Relaxed structures from a DFT study of interstitial Cr in GeSe (Pnma)

They can include metastable forms and reference structures, such as a clean host or a free molecule. Learned potentials proposed many of the starting structures, and made any amorphous part.

A periodic cell (1 Cr, 48 Ge and 48 Se atoms, charge +3, atomic moments summing to 2.6 μB), relaxed in r2SCAN+rVV10:
97
Lattice="-10.9665 0 9.0978 10.9665 0 9.0978 0 11.3908 9.0978" pbc="T T T"
Se -1.613 0.933 2.366
Ge -1.345 2.849 4.054
Se 3.873 0.947 4.545
Ge 1.36 0.952 5.119
Ge 1.339 4.753 5.136
Ge -4.134 0.944 6.302
Se -1.627 0.938 6.844
Se 1.621 2.843 6.829
Se 1.614 6.662 6.833
Se -1.594 4.755 6.866
Ge 4.125 2.819 7.38
Ge -1.406 2.857 8.554
Ge -1.413 6.654 8.56
Se -3.958 2.787 9.024
Se -3.962 6.717 9.029
Se 3.776 0.986 9.15
Se 3.937 4.754 9.05
Se -7.122 0.926 9.158
Se 7.109 2.841 9.182
Ge 1.471 4.748 9.471
Ge 1.263 0.908 9.688
Ge -9.649 0.951 9.713
Ge 1.255 8.595 9.686
Ge -4.797 4.746 10.487
Ge -4.192 0.949 10.795
Ge -4.193 8.555 10.8
Ge 6.862 0.946 10.886
Ge 6.869 4.75 10.876
Se -1.849 4.751 11.113
Se -1.645 0.977 11.427
Se -9.361 2.85 11.421
Se 1.653 2.968 11.36
Se 1.648 6.533 11.359
Se -1.643 8.528 11.436
Se 1.603 10.433 11.406
Ge 4.129 10.44 11.931
Ge -6.876 2.857 11.974
Ge 4.216 2.855 12.022
Ge -6.882 6.641 11.975
Ge 4.204 6.644 12.023
Cr 0.206 4.746 12.479
Ge -1.553 2.915 12.906
Ge -1.551 6.586 12.91
Ge -1.375 10.451 13.19
Se -7.098 8.556 13.637
Se 3.863 0.948 13.661
Se -3.85 2.888 13.724
Se 7.112 2.853 13.708
Se -7.113 4.746 13.678
Se -3.849 6.611 13.728
Se 7.114 6.657 13.705
Se 3.856 8.554 13.661
Se -3.872 10.426 13.695
Se 4.022 4.749 13.751
Ge 1.37 0.971 14.227
Ge 1.363 8.531 14.236
Ge 1.676 4.746 14.485
Ge -4.094 0.942 15.425
Ge 6.885 4.756 15.412
Ge -4.103 8.562 15.422
Ge 6.831 8.563 15.395
Ge -4.06 4.748 15.498
Se 9.337 8.571 15.944
Se 1.623 10.435 15.922
Se -1.6 0.99 15.965
Se 1.69 2.846 16.011
Se 1.688 6.649 16.009
Se -1.605 8.506 15.961
Se -1.59 4.753 16.05
Ge 4.244 2.759 16.534
Ge -6.848 6.687 16.472
Ge 4.243 6.74 16.535
Ge -6.845 10.416 16.566
Ge 4.124 10.475 16.561
Ge -1.324 10.434 17.625
Ge 9.649 10.458 17.631
Ge -1.369 2.848 17.733
Ge -1.368 6.656 17.736
Se 3.887 4.747 18.17
Se -3.831 10.43 18.249
Se -3.86 6.657 18.275
Se -7.195 8.513 18.251
Se 3.849 8.579 18.254
Se 7.139 10.471 18.257
Ge 1.323 8.552 18.802
Ge 1.296 4.75 18.869
Ge -4.106 8.558 19.974
Se -1.606 4.753 20.539
Se 1.601 6.656 20.513
Se 1.607 10.456 20.5
Se -1.616 8.579 20.555
Ge 4.133 10.453 21.027
Ge -1.345 6.663 22.244
Ge -1.369 10.449 22.282
Se -3.866 10.472 22.79
Ge 1.356 8.551 23.317
Se 1.62 10.462 25.017

A periodic cell (1 Cr, 24 Ge and 24 Se atoms, charge -1, atomic moments summing to 2.6 μB), relaxed in r2SCAN+rVV10 with forces of up to 0.11 eV/Å left:
49
Lattice="0 -3.7969 -9.0978 0 -11.3908 0 -10.9665 0 -4.5489" pbc="T T T"
Ge -10.704 -13.931 -12.94
Se -9.404 -12.244 -11.436
Se -9.127 -8.519 -11.443
Se -9.17 -4.816 -11.415
Ge -6.753 -4.759 -10.901
Ge -6.818 -12.332 -10.815
Ge -6.582 -8.638 -10.752
Ge -1.092 -8.26 -9.426
Se -3.546 -12.405 -9.276
Se -7.091 -10.481 -9.165
Se -7.103 -2.853 -9.184
Se -3.606 -8.633 -9.109
Se -6.911 -6.694 -9.133
Se -3.586 -4.876 -9.075
Ge -1.139 -11.823 -8.94
Ge -9.407 -6.636 -8.907
Ge -9.644 -2.852 -8.705
Ge -10.546 -10.53 -8.346
Ge -4.237 -10.577 -7.583
Ge -3.979 -2.891 -7.561
Ge -4.005 -6.753 -7.377
Se -9.228 -4.835 -7.082
Se -9.414 -12.457 -6.967
Se -9.422 -8.424 -6.982
Se -1.739 -10.602 -6.824
Se -1.57 -2.96 -6.655
Se -1.569 -6.759 -6.605
Ge -6.9 -12.173 -6.355
Ge -6.943 -8.71 -6.381
Ge -6.666 -4.67 -6.364
Cr -10.851 -6.489 -5.902
Ge -1.401 -12.371 -5.084
Se -7.519 -10.442 -4.7
Se -3.98 -8.791 -4.654
Ge -1.486 -8.421 -4.702
Se -6.98 -6.66 -4.721
Ge -1.389 -5.024 -4.719
Se -3.957 -4.78 -4.661
Se -7.019 -2.799 -4.72
Se -3.831 -12.489 -4.55
Ge -9.488 -2.796 -4.036
Ge -9.319 -6.563 -3.897
Ge -4.55 -6.761 -3.103
Ge -4.097 -10.607 -2.868
Se -1.822 -6.758 -2.792
Ge -4.156 -2.991 -2.833
Se -1.616 -3.02 -2.383
Se -1.585 -10.49 -2.183
Ge -1.11 -1.163 -0.704

A periodic cell (1 Cr, 48 Ge and 48 Se atoms, charge -1, atomic moments summing to 2.7 μB), relaxed in r2SCAN+rVV10:
97
Lattice="-10.9665 0 9.0978 10.9665 0 9.0978 0 11.3908 9.0978" pbc="T T T"
Se -1.637 0.919 2.352
Ge -1.382 2.805 4.076
Se 3.86 0.927 4.445
Ge 1.353 0.943 5.046
Ge 1.398 4.728 5.074
Ge -4.178 0.854 6.237
Se -1.694 0.858 6.77
Se 1.619 2.809 6.755
Se -1.579 4.729 6.835
Se 1.663 6.571 6.825
Ge 4.116 2.776 7.347
Ge -1.41 2.837 8.588
Ge -1.395 6.585 8.654
Se -3.97 6.711 8.943
Se -3.97 2.788 8.956
Se 3.807 0.943 9.094
Se -7.124 0.975 9.093
Se 3.941 4.671 9.052
Se 7.084 2.856 9.231
Ge 1.351 8.681 9.329
Ge -9.621 0.999 9.618
Ge 1.451 4.691 9.551
Ge 1.259 0.928 9.72
Ge -4.195 4.746 10.62
Se -1.677 4.777 10.614
Ge -4.144 1.043 10.846
Ge -4.155 8.484 10.814
Ge 6.838 0.924 10.912
Ge 6.823 4.756 10.954
Se 1.571 10.436 11.224
Se 1.586 6.541 11.311
Se -1.615 1.064 11.404
Se -9.365 2.886 11.353
Se 1.64 2.89 11.383
Se -1.635 8.458 11.361
Ge 4.075 10.404 11.814
Ge -6.857 2.863 11.871
Ge 4.067 6.558 11.957
Ge -6.838 6.704 11.973
Ge 4.181 2.746 12.142
Cr -0.015 4.81 12.344
Ge -1.392 10.322 13.087
Ge -1.202 2.779 13.24
Ge -1.203 6.873 13.34
Se 3.829 8.536 13.542
Se -7.059 4.736 13.624
Se -3.895 10.327 13.624
Se 3.692 0.93 13.747
Se 7.076 2.823 13.692
Se -3.673 2.906 13.733
Se -3.715 6.594 13.719
Se 7.086 6.664 13.71
Se -7.103 8.566 13.718
Se 3.892 4.728 13.78
Ge 1.266 8.577 14.129
Ge 1.479 4.792 14.379
Ge 0.285 1.08 14.542
Ge -4.227 1.012 15.317
Ge 6.904 4.737 15.437
Ge -4.079 4.77 15.445
Ge -4.149 8.489 15.39
Ge 6.828 8.617 15.365
Se 1.572 6.735 15.901
Se 9.3 8.641 15.854
Se 1.568 10.465 15.88
Se 1.437 2.945 16.006
Se -1.624 4.793 16.114
Se -1.656 8.555 16.083
Se -1.702 0.973 16.17
Se -9.326 10.291 16.213
Ge 4.016 2.811 16.419
Ge -6.785 6.607 16.488
Ge 4.113 6.713 16.485
Ge 4.063 10.457 16.48
Ge -6.821 10.378 16.562
Ge 9.581 10.313 17.716
Ge -1.396 10.501 17.681
Ge -1.389 6.708 17.813
Ge -1.383 2.944 17.86
Se 3.82 4.775 18.141
Se 3.805 8.587 18.195
Se -7.052 8.429 18.276
Se 7.09 10.438 18.27
Se -3.881 10.477 18.334
Se -3.88 6.673 18.363
Ge 1.323 4.816 18.792
Ge 1.302 8.606 18.834
Ge -4.124 8.594 20.049
Se 1.624 6.691 20.518
Se 1.611 10.467 20.528
Se -1.629 4.759 20.599
Se -1.605 8.582 20.59
Ge 4.141 10.53 21.164
Ge -1.442 10.531 22.213
Ge -1.37 6.672 22.318
Se -3.934 10.55 22.71
Ge 1.357 8.568 23.461

A periodic cell (1 Cr, 24 Ge and 24 Se atoms, charge +3, net moment 3 μB), relaxed in HSE06:
49
Lattice="0 -3.7969 -9.0978 0 -11.3908 0 -10.9665 0 -4.5489" pbc="T T T"
Se -9.339 -12.338 -11.517
Se -9.324 -8.509 -11.526
Se -9.285 -4.742 -11.496
Ge -6.879 -12.305 -10.925
Ge -7.075 -8.462 -10.657
Ge -7.044 -4.813 -10.608
Cr -5.297 -6.656 -10.181
Ge -1.258 -8.504 -9.606
Ge -1.372 -12.455 -9.478
Se -7.236 -10.414 -9.194
Se -7.152 -2.833 -9.183
Se -3.898 -12.401 -9.127
Se -3.821 -8.484 -9.125
Se -3.811 -4.925 -9.032
Se -7.427 -6.639 -8.881
Ge -9.655 -2.863 -8.571
Ge -9.732 -10.433 -8.521
Ge -10.3 -6.679 -8.147
Ge -4.343 -10.521 -7.48
Ge -4.318 -2.891 -7.447
Ge -4.075 -6.749 -7.225
Se -9.214 -12.341 -6.94
Se -1.807 -10.446 -6.87
Se -1.777 -2.927 -6.909
Se -1.616 -6.724 -6.754
Se -9.387 -4.68 -6.791
Se -9.422 -8.618 -6.74
Ge -6.758 -12.282 -6.269
Ge -6.876 -8.483 -6.29
Ge -6.873 -4.739 -6.305
Ge -1.263 -12.37 -5.31
Ge -1.261 -4.747 -5.201
Ge -1.368 -8.645 -5.099
Se -3.729 -12.391 -4.587
Se -7.105 -10.415 -4.59
Se -7.141 -6.603 -4.591
Se -7.098 -2.81 -4.647
Se -3.708 -4.846 -4.539
Se -3.804 -8.602 -4.447
Ge -9.544 -2.824 -4.151
Ge -9.567 -10.425 -4.13
Ge -9.6 -6.656 -4.095
Ge -3.759 -2.902 -3.063
Ge -4.118 -10.543 -2.808
Ge -4.103 -6.711 -2.798
Se -1.459 -2.866 -2.281
Se -1.671 -10.491 -2.149
Se -1.613 -6.7 -2.09
Ge -1.283 -0.988 -0.532

A periodic cell (1 Cr, 24 Ge and 24 Se atoms, net moment 4 μB), relaxed in HSE06:
49
Lattice="0 -3.7969 -9.0978 0 -11.3908 0 -10.9665 0 -4.5489" pbc="T T T"
Ge -10.357 -10.524 -12.844
Se -9.232 -4.832 -11.572
Se -9.349 -8.44 -11.501
Se -9.432 -12.447 -11.413
Ge -6.867 -8.703 -10.858
Ge -6.914 -12.174 -10.836
Ge -6.721 -4.653 -10.846
Cr -10.827 -6.554 -10.412
Ge -1.367 -12.399 -9.581
Se -7.494 -10.42 -9.198
Se -3.955 -8.758 -9.173
Ge -1.465 -8.39 -9.248
Se -6.98 -6.653 -9.201
Ge -1.412 -4.982 -9.239
Se -3.965 -4.776 -9.159
Se -7.12 -2.782 -9.193
Se -3.798 -12.495 -9.045
Ge -9.547 -2.79 -8.494
Ge -9.301 -6.58 -8.371
Ge -10.659 -10.141 -8.337
Ge -4.579 -6.766 -7.636
Ge -4.055 -10.593 -7.385
Se -1.815 -6.731 -7.304
Ge -4.177 -2.984 -7.347
Se -9.236 -12.392 -6.804
Se -9.417 -8.434 -6.809
Se -9.134 -4.725 -6.837
Se -1.637 -3.002 -6.801
Se -1.547 -10.45 -6.74
Ge -6.805 -12.313 -6.333
Ge -6.857 -8.516 -6.184
Ge -6.643 -4.854 -6.142
Ge -1.15 -12.411 -5.216
Ge -1.254 -4.557 -4.851
Se -7.153 -10.437 -4.584
Se -3.566 -8.583 -4.644
Se -6.942 -2.87 -4.58
Se -3.607 -12.432 -4.516
Se -7.177 -6.678 -4.527
Se -3.699 -4.838 -4.486
Ge -1.178 -8.054 -4.304
Ge -9.418 -2.848 -4.304
Ge -9.669 -10.427 -4.078
Ge -3.998 -10.479 -2.959
Ge -4.226 -6.803 -2.914
Ge -4.026 -2.902 -2.807
Se -1.736 -6.806 -2.211
Se -1.585 -10.533 -2.088
Se -1.587 -2.921 -2.044

A periodic cell (1 Cr, 24 Ge and 24 Se atoms, charge -1, net moment 3 μB), relaxed in HSE06:
49
Lattice="0 -3.7969 -9.0978 0 -11.3908 0 -10.9665 0 -4.5489" pbc="T T T"
Ge -10.242 -10.492 -12.859
Se -9.217 -4.829 -11.566
Se -9.366 -8.433 -11.466
Se -9.387 -12.447 -11.427
Ge -6.865 -12.187 -10.823
Ge -6.874 -8.698 -10.834
Ge -6.651 -4.669 -10.81
Cr -10.876 -6.481 -10.414
Ge -1.39 -12.387 -9.54
Se -7.482 -10.442 -9.191
Se -3.954 -8.768 -9.166
Ge -1.457 -8.424 -9.238
Se -6.993 -6.651 -9.176
Ge -1.416 -5.012 -9.24
Se -7.041 -2.794 -9.176
Se -3.979 -4.786 -9.142
Se -3.826 -12.493 -9.045
Ge -9.521 -2.758 -8.54
Ge -10.771 -10.122 -8.351
Ge -9.332 -6.563 -8.401
Ge -4.485 -6.778 -7.584
Ge -4.044 -10.595 -7.367
Se -1.823 -6.752 -7.328
Ge -4.167 -2.985 -7.331
Se -9.166 -4.703 -6.873
Se -1.64 -3.017 -6.869
Se -9.217 -12.402 -6.787
Se -1.552 -10.478 -6.76
Se -9.47 -8.434 -6.843
Ge -6.8 -12.337 -6.312
Ge -6.919 -8.52 -6.218
Ge -6.679 -4.842 -6.154
Ge -1.157 -12.486 -5.255
Ge -1.144 -4.447 -4.806
Se -3.57 -8.583 -4.652
Se -7.164 -10.434 -4.599
Se -7.268 -6.673 -4.55
Se -6.952 -2.891 -4.553
Se -3.614 -12.456 -4.511
Se -3.635 -4.822 -4.495
Ge -1.185 -8.024 -4.341
Ge -9.43 -2.828 -4.296
Ge -9.677 -10.447 -4.073
Ge -4.003 -10.487 -2.98
Ge -4.216 -6.758 -2.941
Ge -4.025 -2.928 -2.788
Se -1.761 -6.818 -2.207
Se -1.62 -10.531 -2.062
Se -1.607 -2.938 -2.021

A periodic cell (1 Cr, 24 Ge and 24 Se atoms, charge +3, net moment 3 μB), relaxed in DD-RSH-CAM:
49
Lattice="0 -3.7969 -9.0978 0 -11.3908 0 -10.9665 0 -4.5489" pbc="T T T"
Se -9.342 -12.344 -11.512
Se -9.359 -8.504 -11.518
Se -9.321 -4.74 -11.486
Ge -6.872 -12.3 -10.924
Ge -7.097 -8.477 -10.673
Ge -7.06 -4.793 -10.633
Cr -5.289 -6.658 -10.17
Ge -1.356 -12.454 -9.471
Se -7.245 -10.413 -9.184
Se -7.17 -2.829 -9.18
Se -3.897 -12.404 -9.138
Se -3.793 -8.492 -9.109
Se -3.79 -4.918 -9.007
Se -7.461 -6.635 -8.9
Ge -9.677 -2.858 -8.56
Ge -9.746 -10.438 -8.516
Ge -10.312 -6.68 -8.143
Ge -4.345 -10.527 -7.481
Ge -4.325 -2.885 -7.444
Ge -4.062 -6.753 -7.202
Se -9.223 -12.337 -6.921
Se -1.794 -10.432 -6.875
Se -1.767 -2.933 -6.91
Se -1.594 -6.733 -6.779
Se -9.39 -4.682 -6.779
Se -9.42 -8.619 -6.732
Ge -6.758 -12.284 -6.258
Ge -6.859 -8.477 -6.295
Ge -6.864 -4.736 -6.311
Ge -1.242 -12.365 -5.323
Ge -1.237 -4.762 -5.208
Ge -1.352 -8.637 -5.095
Se -3.713 -12.388 -4.606
Se -7.11 -10.403 -4.587
Se -7.146 -6.599 -4.591
Se -3.692 -4.845 -4.551
Se -7.106 -2.818 -4.635
Se -3.797 -8.619 -4.441
Ge -9.565 -2.82 -4.152
Ge -9.583 -10.424 -4.132
Ge -9.611 -6.661 -4.09
Ge -3.748 -2.898 -3.085
Ge -4.131 -10.559 -2.801
Ge -4.112 -6.712 -2.805
Se -1.447 -2.868 -2.295
Se -1.671 -10.481 -2.157
Se -1.616 -6.706 -2.088
Ge -1.229 -4.713 -0.512
Ge -1.269 -0.982 -0.541

A periodic cell (1 Cr, 24 Ge and 24 Se atoms, net moment 4 μB), relaxed in DD-RSH-CAM:
49
Lattice="0 -3.7969 -9.0978 0 -11.3908 0 -10.9665 0 -4.5489" pbc="T T T"
Ge -10.368 -10.516 -12.85
Se -9.203 -4.823 -11.579
Se -9.311 -8.457 -11.522
Se -9.429 -12.444 -11.418
Ge -6.834 -8.709 -10.862
Ge -6.686 -4.641 -10.852
Ge -6.904 -12.179 -10.838
Cr -10.821 -6.56 -10.422
Ge -1.374 -12.403 -9.557
Ge -1.463 -8.387 -9.252
Se -7.488 -10.422 -9.198
Se -3.961 -8.762 -9.191
Se -6.965 -6.651 -9.204
Ge -1.408 -4.978 -9.244
Se -3.967 -4.77 -9.174
Se -7.112 -2.776 -9.186
Se -3.816 -12.499 -9.043
Ge -9.546 -2.795 -8.492
Ge -9.287 -6.583 -8.357
Ge -10.672 -10.131 -8.338
Ge -4.602 -6.769 -7.65
Ge -4.077 -10.589 -7.388
Se -1.828 -6.731 -7.327
Ge -4.198 -2.989 -7.348
Se -9.221 -12.381 -6.813
Se -9.386 -8.447 -6.797
Se -9.112 -4.728 -6.818
Se -1.651 -3.017 -6.781
Se -1.559 -10.437 -6.741
Ge -6.78 -12.306 -6.344
Ge -6.815 -8.529 -6.191
Ge -6.605 -4.849 -6.142
Ge -1.131 -12.403 -5.222
Ge -1.296 -4.554 -4.794
Se -7.13 -10.44 -4.583
Se -3.603 -8.589 -4.631
Se -6.92 -2.857 -4.583
Se -3.613 -12.432 -4.532
Se -7.136 -6.686 -4.53
Se -3.744 -4.846 -4.472
Ge -1.226 -8.033 -4.288
Ge -9.399 -2.846 -4.318
Ge -9.659 -10.432 -4.084
Ge -4.029 -10.501 -2.953
Ge -4.285 -6.811 -2.893
Ge -4.052 -2.887 -2.81
Se -1.766 -6.807 -2.194
Se -1.602 -10.525 -2.086
Se -1.596 -2.923 -2.068

A periodic cell (24 Ge and 24 Se atoms), relaxed in DD-RSH-CAM with forces of up to 0.12 eV/Å left:
48
Lattice="0 -3.7969 -9.0978 0 -11.3908 0 -10.9665 0 -4.5489" pbc="T T T"
Ge -9.724 -14.206 -13.09
Ge -9.736 -10.408 -13.086
Ge -9.722 -6.612 -13.084
Se -9.382 -12.305 -11.41
Se -9.377 -8.507 -11.408
Se -9.37 -4.708 -11.41
Ge -6.898 -12.267 -10.797
Ge -6.899 -8.474 -10.789
Ge -6.888 -4.675 -10.789
Ge -1.392 -12.38 -9.619
Ge -1.402 -8.583 -9.608
Ge -1.401 -4.788 -9.615
Se -7.247 -10.384 -9.112
Se -7.252 -6.583 -9.114
Se -3.884 -4.812 -9.051
Se -7.247 -2.783 -9.115
Se -3.873 -12.411 -9.05
Se -3.882 -8.614 -9.043
Ge -9.735 -10.412 -8.529
Ge -9.732 -6.61 -8.544
Ge -9.726 -2.817 -8.541
Ge -4.227 -10.527 -7.368
Ge -4.238 -6.72 -7.372
Ge -4.247 -2.925 -7.378
Se -9.387 -8.501 -6.857
Se -9.38 -4.709 -6.863
Se -9.374 -12.32 -6.846
Se -1.745 -10.486 -6.756
Se -1.755 -6.684 -6.764
Se -1.761 -2.894 -6.75
Ge -6.89 -12.272 -6.244
Ge -6.904 -8.474 -6.249
Ge -6.898 -4.677 -6.246
Ge -1.393 -12.382 -5.076
Ge -1.406 -8.57 -5.083
Ge -1.405 -4.785 -5.073
Se -7.249 -10.383 -4.57
Se -7.25 -6.583 -4.573
Se -7.246 -2.787 -4.569
Se -3.867 -12.407 -4.485
Se -3.873 -8.611 -4.492
Se -3.875 -4.817 -4.482
Ge -4.21 -10.519 -2.81
Ge -4.216 -6.726 -2.805
Ge -4.227 -2.924 -2.809
Se -1.727 -10.487 -2.203
Se -1.735 -6.68 -2.187
Se -1.743 -2.896 -2.193

A periodic cell (1 Cr, 24 Ge and 24 Se atoms, charge -1, net moment 3 μB), relaxed in HSE06:
49
Lattice="0 -3.7969 -9.0978 0 -11.3908 0 -10.9665 0 -4.5489" pbc="T T T"
Ge -10.506 -10.504 -12.78
Se -9.217 -4.814 -11.586
Se -9.438 -8.403 -11.453
Se -9.395 -12.47 -11.441
Ge -6.885 -12.183 -10.867
Ge -6.944 -8.727 -10.898
Ge -6.67 -4.674 -10.856
Cr -10.89 -6.393 -10.351
Ge -1.422 -12.383 -9.561
Se -7.495 -10.448 -9.226
Se -3.966 -8.778 -9.153
Se -7.001 -6.668 -9.232
Ge -1.413 -5.03 -9.24
Se -3.982 -4.802 -9.222
Se -7 -2.798 -9.193
Se -3.867 -12.452 -9.1
Ge -1.486 -8.385 -9.082
Ge -9.422 -2.808 -8.496
Ge -10.777 -10.104 -8.386
Ge -9.316 -6.544 -8.359
Ge -4.631 -6.761 -7.662
Ge -4.069 -10.598 -7.375
Ge -4.225 -2.98 -7.434
Se -1.869 -6.681 -7.254
Se -1.696 -2.987 -7.017
Se -9.416 -8.451 -6.857
Se -9.15 -12.415 -6.809
Se -9.056 -4.721 -6.801
Se -1.588 -10.507 -6.681
Ge -6.75 -12.362 -6.29
Ge -6.852 -8.532 -6.223
Ge -6.563 -4.86 -6.106
Ge -1.173 -12.69 -5.172
Ge -1.182 -4.237 -4.844
Se -3.544 -8.579 -4.652
Se -7.098 -10.439 -4.593
Se -3.621 -12.487 -4.482
Se -7.111 -6.707 -4.536
Se -3.652 -4.79 -4.502
Se -6.929 -2.901 -4.52
Ge -1.165 -7.986 -4.313
Ge -9.42 -2.837 -4.291
Ge -9.624 -10.419 -4.106
Ge -3.979 -10.483 -2.971
Ge -4.218 -6.748 -2.965
Ge -4.03 -2.946 -2.757
Se -1.737 -6.802 -2.208
Se -1.59 -10.534 -2.068
Se -1.6 -3.022 -1.987

A periodic cell (1 Cr, 24 Ge and 24 Se atoms, charge -1, net moment 3 μB), relaxed in DD-RSH-CAM:
49
Lattice="0 -3.7969 -9.0978 0 -11.3908 0 -10.9665 0 -4.5489" pbc="T T T"
Ge -10.472 -10.502 -12.799
Se -9.186 -4.809 -11.605
Se -9.385 -8.433 -11.49
Se -9.384 -12.47 -11.431
Ge -6.863 -12.184 -10.859
Ge -6.895 -8.726 -10.893
Ge -6.636 -4.681 -10.851
Cr -10.897 -6.383 -10.357
Ge -1.428 -12.388 -9.544
Se -7.479 -10.446 -9.219
Se -3.962 -8.782 -9.168
Se -6.993 -6.676 -9.22
Ge -1.42 -5.011 -9.244
Se -4.001 -4.808 -9.233
Se -7.007 -2.802 -9.184
Se -3.886 -12.446 -9.1
Ge -1.472 -8.384 -9.101
Ge -9.429 -2.817 -8.475
Ge -10.807 -10.12 -8.373
Ge -9.313 -6.563 -8.333
Ge -4.634 -6.774 -7.664
Ge -4.096 -10.588 -7.375
Ge -4.263 -2.982 -7.442
Se -1.886 -6.683 -7.275
Se -1.72 -2.985 -7.021
Se -9.132 -12.403 -6.809
Se -9.405 -8.471 -6.836
Se -9.04 -4.734 -6.779
Se -1.586 -10.491 -6.701
Ge -6.717 -12.368 -6.3
Ge -6.824 -8.54 -6.23
Ge -6.532 -4.862 -6.103
Ge -1.172 -12.642 -5.185
Ge -1.231 -4.179 -4.812
Se -7.064 -10.446 -4.595
Se -3.58 -8.585 -4.641
Se -3.631 -12.472 -4.492
Se -7.087 -6.718 -4.533
Se -3.686 -4.795 -4.497
Se -6.906 -2.896 -4.521
Ge -1.203 -7.994 -4.301
Ge -9.404 -2.843 -4.313
Ge -9.595 -10.416 -4.114
Ge -4.031 -10.49 -2.964
Ge -4.25 -6.756 -2.943
Ge -4.059 -2.933 -2.768
Se -1.748 -6.802 -2.196
Se -1.623 -10.541 -2.061
Se -1.611 -3.014 -2.009

A periodic cell (1 Cr, 24 Ge and 24 Se atoms, charge +3, atomic moments summing to 2.6 μB), relaxed in r2SCAN+rVV10:
49
Lattice="0 -3.7969 -9.0978 0 -11.3908 0 -10.9665 0 -4.5489" pbc="T T T"
Se -9.342 -12.345 -11.516
Se -9.314 -8.49 -11.515
Se -9.29 -4.756 -11.481
Ge -6.878 -12.301 -10.922
Ge -7.043 -8.465 -10.677
Ge -7.024 -4.807 -10.632
Cr -5.302 -6.655 -10.18
Ge -1.256 -8.509 -9.617
Ge -1.366 -12.456 -9.486
Se -7.228 -10.412 -9.196
Se -7.15 -2.83 -9.189
Se -3.898 -12.406 -9.124
Se -3.837 -8.488 -9.128
Se -3.822 -4.928 -9.036
Se -7.437 -6.636 -8.899
Ge -9.667 -2.862 -8.575
Ge -9.735 -10.427 -8.534
Ge -10.303 -6.68 -8.156
Ge -4.334 -10.524 -7.471
Ge -4.308 -2.897 -7.44
Ge -4.08 -6.747 -7.219
Se -9.223 -12.335 -6.944
Se -1.792 -10.44 -6.86
Se -1.76 -2.942 -6.899
Se -1.613 -6.72 -6.763
Se -9.385 -4.68 -6.791
Se -9.408 -8.616 -6.739
Ge -6.761 -12.283 -6.265
Ge -6.854 -8.48 -6.286
Ge -6.863 -4.729 -6.306
Ge -1.262 -12.374 -5.3
Ge -1.249 -4.762 -5.182
Ge -1.35 -8.634 -5.091
Se -3.744 -12.395 -4.589
Se -7.102 -10.41 -4.58
Se -7.136 -6.593 -4.588
Se -7.091 -2.812 -4.631
Se -3.724 -4.832 -4.538
Se -3.803 -8.62 -4.446
Ge -9.554 -2.818 -4.153
Ge -9.571 -10.436 -4.124
Ge -9.599 -6.649 -4.079
Ge -3.796 -2.894 -3.05
Ge -4.132 -10.555 -2.805
Ge -4.112 -6.713 -2.814
Se -1.479 -2.869 -2.285
Se -1.676 -10.493 -2.16
Se -1.623 -6.704 -2.099
Ge -1.288 -0.989 -0.544
